Simulation summary

IrIn2 (space group Fm-3m, cubic) | r²SCAN | cell length a: 6.352 Å | theoretical density: 10.94 g/cc | avg. NN distance r_NN: 2.750 Å
Cd2ZnTe3 (space group P3m1), +0.5% biaxial strain in the (0001) plane | HSE | cell length a: 4.560 Å | unit-cell parameter c: 11.13 Å | theoretical density: 5.575 g/cc | avg. NN distance r_NN: 2.755 Å | distance from zinc to the closest atom in its first coordination shell: 2.663 Å | longest Zn–neighbour distance in the first coordination sphere: 2.747 Å
AlSiP (space group R3m, rhombohedral), under biaxial strain of +1.5% in the (11-20) plane | r²SCAN | cell length a: 3.888 Å | unit-cell parameter c: 29.09 Å | theoretical density: 2.277 g/cc | avg. NN distance r_NN: 2.354 Å | distance from silicon to the closest atom in its first coordination shell: 2.307 Å | longest Si–neighbour distance in the first coordination sphere: 2.519 Å
Ca4Si2Se7S (space group Pm) | r²SCAN | cell length a: 6.200 Å | unit-cell parameter b: 9.915 Å | unit-cell parameter c: 6.237 Å | theoretical density: 3.712 g/cc | avg. NN distance r_NN: 2.415 Å | angle β between the conventional lattice vectors a and c: 110.8 °
CdHg3O4 (space group Pm, monoclinic) | r2SCAN+D3(BJ) | cell length a: 3.476 Å | unit-cell parameter b: 5.242 Å | unit-cell parameter c: 6.840 Å | theoretical density: 10.55 g/cc | angle β between the conventional lattice vectors a and c: 100.8 °
SrMg2P2 (space group P-3m1, trigonal), under uniaxial strain of +0.8% in the [0001] direction | r²SCAN | cell length a: 4.287 Å | unit-cell parameter c: 7.314 Å | theoretical density: 2.826 g/cc | avg. NN distance r_NN: 2.704 Å | distance from magnesium to the closest atom in its first coordination shell: 2.592 Å | longest Mg–neighbour distance in the first coordination sphere: 2.642 Å
bcc SF6 (space group Im-3m) | HSE06+D3 (remark: doubtful: two programs disagree under rVV10) | cell length a: 5.775 Å; vs measured: a = 5.89 Å (190 K, neutron powder diffraction)
AuSnAs (space group C2, monoclinic) | r²SCAN | cell length a: 7.813 Å | unit-cell parameter b: 6.542 Å | unit-cell parameter c: 6.651 Å | theoretical density: 8.601 g/cc | avg. NN distance r_NN: 2.555 Å | average distance from Sn to its 4 nearest neighbors: 2.703 Å
NaCl-type SrO | r²SCAN | cell length a: 5.160 Å | theoretical density: 5.010 g/cc | avg. NN distance r_NN: 2.580 Å | minimum nearest-neighbour distance for Sr: 2.580 Å; vs measured: a = 5.13 Å (NaCl type (B1)), density = 5.009 g/cm³ (rock salt, 298 K, X-ray density)
RuTe5 (space group Cmmm, orthorhombic), external pressure of 1.5 GPa | r2SCAN+rVV10 | cell length a: 4.012 Å | unit-cell parameter b: 13.96 Å | unit-cell parameter c: 5.834 Å | theoretical density: 7.513 g/cc | avg. NN distance r_NN: 2.804 Å | mean distance d_avg of the 6 nearest atoms from the Ru site: 2.740 Å
MgV2O6 (space group C2/m, monoclinic) | r²SCAN | cell length a: 9.755 Å | unit-cell parameter b: 3.445 Å | unit-cell parameter c: 7.016 Å | theoretical density: 3.161 g/cc | avg. NN distance r_NN: 1.732 Å | angle β between the conventional lattice vectors a and c: 98.07 °; vs measured: a = 9.279, b = 3.502, c = 6.731 Å (powder, X-ray diffraction, on the paper's own axes)
YHBrI (space group P63mc, hexagonal), under uniaxial strain of -2% in the [0001] direction | HSE06+D3 | cell length a: 3.902 Å | unit-cell parameter c: 14.79 Å | theoretical density: 5.054 g/cc | avg. NN distance r_NN: 2.624 Å | distance from yttrium to the closest atom in its first coordination shell: 2.253 Å | longest Y–neighbour distance in the first coordination sphere: 2.253 Å
PtAu2 (space group C2/m) | r²SCAN | cell length a: 9.072 Å | unit-cell parameter b: 4.033 Å | unit-cell parameter c: 5.781 Å | theoretical density: 19.52 g/cc | avg. NN distance r_NN: 2.847 Å | angle β between the conventional lattice vectors a and c: 108.7 °
ScAlN2 (space group R-3m, rhombohedral), external pressure of 7.5 GPa | r²SCAN | cell length a: 3.009 Å | unit-cell parameter c: 14.63 Å | theoretical density: 4.340 g/cc | avg. NN distance r_NN: 2.094 Å | distance from nitrogen to the closest atom in its first coordination shell: 2.064 Å | longest N–neighbour distance in the first coordination sphere: 2.184 Å
scheelite-type CaMoO4, under uniaxial strain of +1% in the [001] direction | r²SCAN | cell length a: 5.214 Å | unit-cell parameter c: 11.50 Å | theoretical density: 4.250 g/cc | avg. NN distance r_NN: 1.890 Å | distance from oxygen to the closest atom in its first coordination shell: 1.776 Å | longest O–neighbour distance in the first coordination sphere: 1.776 Å; vs measured: unstrained CaMoO4 (powellite, tetragonal, I41/a): density = 4.256 g/cm³ (X-ray); unstrained CaMoO4 (scheelite, I41/a): a = 5.226, c = 11.43 Å (298 K, X-ray diffraction)
Li (space group Im-3m, cubic) | r²SCAN | cell length a: 3.478 Å | theoretical density: 0.548 g/cc | avg. NN distance r_NN: 3.012 Å | average distance from Li to its 8 nearest neighbors: 3.012 Å; vs measured: a = 3.5 Å (bcc, 298 K), density = 0.53 g/cm³ (bcc, 298 K)